[r2SCAN] boron nitride (BN), Si substituting for B in a sheet, 11.1% Si doping: calculated largest eigenvalue gap in the neighborhood of the Fermi level = 2.263 eV, calculated occupied-unoccupied gap = 2.263 eV
[HSE03] ordered Sn0.5GeSi1.5N4 (Pm), neutral vacancy on the N sublattice (site 8 of 8), 28 atoms/cell: calculated largest eigenvalue gap in the neighborhood of the Fermi level = 2.209 eV, calculated occupied-unoccupied gap = 0.000 eV
[HSE06] GaAlO3, Zn substituting for Ga in a sheet, 1 out of 7: calculated largest eigenvalue gap in the neighborhood of the Fermi level = 3.422 eV, calculated occupied-unoccupied gap = 0.000 eV, cell spin magnetic moment = 1 Bohr magnetons, maximum atom-resolved spin moment = 0.178 Bohr magnetons
[HSE06@PBE] ordered In0.5Al0.5N (Pmc2_1), neutral Al-on-In antisite defect, 32 atoms/cell: calculated largest eigenvalue gap in the neighborhood of the Fermi level = 2.411 eV, calculated occupied-unoccupied gap = 2.411 eV [experiment: In0.5Al0.5N (alloy, wurtzite, P63mc): optical gap = 2.56 eV (film, sputtered on sapphire, degenerate n-type 10^20-10^21 cm-3, Burstein-Moss shifted)]
[PBE0@PBE] LiAgGa2Te4 (I-4): calculated largest eigenvalue gap in the neighborhood of the Fermi level = 2.427 eV, calculated occupied-unoccupied gap = 2.427 eV
[PBE] BiAsO4 (P21/c): calculated largest eigenvalue gap in the neighborhood of the Fermi level = 3.350 eV, calculated occupied-unoccupied gap = 3.350 eV
[PBE] B2NP (Cm): calculated largest eigenvalue gap in the neighborhood of the Fermi level = 0.815 eV, calculated occupied-unoccupied gap = 0.815 eV
[HSE06@PBE] monoclinic ZrO2 (P21/c), neutral Zr interstitial, 24-atom cell: calculated largest eigenvalue gap in the neighborhood of the Fermi level = 3.635 eV, calculated occupied-unoccupied gap = 1.622 eV [experiment: undoped ZrO2 (P21/c): band gap = 5.5 eV]
[PBE0@PBE] aluminium selenide (Al2Se3) (R3), neutral native Se interstitial, 30 atoms/cell: calculated largest eigenvalue gap in the neighborhood of the Fermi level = 1.951 eV, calculated occupied-unoccupied gap = 1.951 eV [experiment: undoped Al2Se3 (defect wurtzite, P63mc): band gap = 3.1 eV (300 K)]
[r2SCAN] MgZnO2 (C2/m): calculated largest eigenvalue gap in the neighborhood of the Fermi level = 2.748 eV, calculated occupied-unoccupied gap = 2.748 eV [experiment: Mg0.5Zn0.5O (alloy): band gap = 4.5 eV (film, metastable solid solution)]
[SCAN] Ga2AlN3 (I-4m2), Sn substituting for Al, 1 out of 5: calculated largest eigenvalue gap in the neighborhood of the Fermi level = 2.270 eV, calculated occupied-unoccupied gap = 0.000 eV [experiment: Ga2AlN3 (alloy, P63mc): band gap = 4.09 eV (film, photoluminescence peak)]
[r2SCAN+rVV10] ZrSnS2Se2 (P3m1), neutral Zr-on-Sn antisite defect, 24 atoms/cell: calculated largest eigenvalue gap in the neighborhood of the Fermi level = 0.382 eV, calculated occupied-unoccupied gap = 0.382 eV
[PBEsol] RbLaTiO4 (I4mm), P substituting for O (5-fold site), 1 out of 20: calculated largest eigenvalue gap in the neighborhood of the Fermi level = 0.698 eV, calculated occupied-unoccupied gap = 0.000 eV
[HSE06] Mg2Pb3SnS6 (P3m1), neutral vacancy on the Mg sublattice (site 1 of 2), 36 atoms/cell: calculated largest eigenvalue gap in the neighborhood of the Fermi level = 0.951 eV, calculated occupied-unoccupied gap = 0.951 eV
[r2SCAN] BeZn3S3Se (R3m), neutral vacancy on the Se sublattice, 32 atoms/cell: calculated largest eigenvalue gap in the neighborhood of the Fermi level = 1.807 eV, calculated occupied-unoccupied gap = 1.807 eV
[PBE+D3(BJ)] ordered Mg0.5Cd0.25Zn0.25O (P3m1): calculated largest eigenvalue gap in the neighborhood of the Fermi level = 1.015 eV, calculated occupied-unoccupied gap = 1.015 eV
[TPSS] ordered W0.5Mo0.5Se2 (P-6m2), neutral Se-on-W antisite defect, 24 atoms/cell: calculated largest eigenvalue gap in the neighborhood of the Fermi level = 0.324 eV, calculated occupied-unoccupied gap = 0.000 eV [experiment: W0.5Mo0.5Se2 (monolayer, P63/mmc): optical gap = 1.57 eV (monolayer, 300 K, photoluminescence)]
[PBEsol] YLuCl6 (P-6), neutral vacancy on the Cl sublattice (next to 8 Cl, 2 Lu and 1 Y), 24 atoms/cell (remark: doubtful: it relaxed to a cell whose proportions differ from the given one's by over 8%): calculated largest eigenvalue gap in the neighborhood of the Fermi level = 3.519 eV, calculated occupied-unoccupied gap = 0.262 eV
[r2SCAN+D4] zinc(II) oxide (ZnO) (F-43m), Al substituting for Zn, 1 out of 16: calculated largest eigenvalue gap in the neighborhood of the Fermi level = 1.191 eV, calculated occupied-unoccupied gap = 0.000 eV [experiment: undoped ZnO (zinc blende, F-43m): band gap = 3.27 eV]
[r2SCAN+D3(BJ)] NaLi3H4 (Pm-3m), neutral Na vacancy, 32-atom cell: calculated largest eigenvalue gap in the neighborhood of the Fermi level = 4.097 eV, calculated occupied-unoccupied gap = 0.000 eV
[HSE06@PBE] MgZn2O3 (Immm), neutral Mg-on-Zn antisite defect, 30 atoms/cell: calculated largest eigenvalue gap in the neighborhood of the Fermi level = 3.749 eV, calculated occupied-unoccupied gap = 3.749 eV [experiment: MgZn2O3 (alloy, P63mc): band gap = 3.99 eV (film, optical transmission)]
[r2SCAN] lanthana (La2O3) (C2/m), neutral vacancy on the O sublattice (4-fold site), biaxial ε_∥ = -2.4% on (10-10), 30 atoms/cell: calculated largest eigenvalue gap in the neighborhood of the Fermi level = 3.291 eV, calculated occupied-unoccupied gap = 0.379 eV [experiment: undoped La2O3 (P-3m1): band gap = 5.4 eV (single crystal, optical absorption edge)]
[HSE06@PBE] zinc telluride (ZnTe): calculated largest eigenvalue gap in the neighborhood of the Fermi level = 2.375 eV, calculated occupied-unoccupied gap = 2.375 eV [experiment: band gap = 2.26 eV (298 K)]
[HSEsol] In3GaAl2P6 (P3m1), Sn substituting for P (site 4 of 6), 4.17% Sn doping: calculated largest eigenvalue gap in the neighborhood of the Fermi level = 0.357 eV, calculated occupied-unoccupied gap = 0.000 eV